Computed values

When unstrained BaSi2 (Pnma) is measured, the band gap is 1.24 eV (diffuse reflectance). Within MVS, orthorhombic BaSi2 (-2% uniaxial strain along [010]) is found to have a calculated E_gap of 1.19 eV.

Within PBEsol+SOC, L21 MnCo2Al is found to have a DOS near EF (about ±0.2 eV) of 0.548 states/eV per atom, a largest local magnetic moment (spin contribution) of 2.636 μB and a max. abs. orbital moment on a single atom of 0.015 μB.

RbScGeCl6 [P312, No. 149] was studied in GGA-PBEsol, where its G_VRH equals 5.41 GPa, its VRH-averaged elastic modulus E equals 14.58 GPa, its c11 equals 31.18 GPa, its c12 equals 20.44 GPa and its c13 equals 10.81 GPa.

Within GGA-PBEsol, ZnSiPSb [Cc, No. 9] (remark: doubtful) is found to have a static k value of 15.7.

Na2ZnSnSeS3 [Cm, No. 8] was studied in GGA-PBEsol, where its effective mass of electrons equals 0.22 m_0.

Sn3PbTe4 [Pm-3m, No. 221] was studied in SG4, where its calculated E_gap equals 0.00 eV.

CdI2-type HfS2 (at 1.5 GPa) was studied in PBEsol on HSE06 bands+SOC (remark: doubtful), where its c-axis electron mobility at 300 K equals 14.88 cm²/(V s).

Within rSCAN, TiCu2Al3 [P4/mmm] is found to have an average volume per atom of 13.9 A^3/atom.

Hf4RhZn [P4/mmm, No. 123] (+2% biaxial strain in the (001) plane) was studied in GGA-PBEsol, where its lowest optical-branch frequency at the BZ center (negative for an imaginary mode) equals 59.72 cm⁻¹.

Within WC+SOC, NiLi3 [P4/mmm, No. 123] is found to have a DOS near EF (about ±0.2 eV) of 0.620 states/eV per atom and a mean Fermi speed of 4.597 10⁵ m/s.

Within HSE12s, B3AlAsSb3 [P3m1, No. 156] is found to have an average volume per atom of 19.1 A^3/atom.

Within r²SCAN, Si2Te3S [C2] is found to have a bulk elastic modulus of 19 GPa.

V6Mo3Al2Zn [Immm, No. 71] was studied in r²SCAN, where its lowest optical-branch frequency at the BZ center (negative for an imaginary mode) equals 87.04 cm⁻¹.

Within GGA-PBEsol, V2PdN [R3m, No. 160] is found to have an enthalpy of formation of -0.84 eV per atom.

CsKBrI [R3m, No. 160] (+1% uniaxial strain along [0001]) was studied in PET-OMat-S (machine-learned potential), where its average volume per atom equals 48.5 A^3/atom.

Within vdW-DF-cx, Al2AsPSe6Te2 [P1, No. 1] is found to have an effective mass of electrons of 0.83 m_0.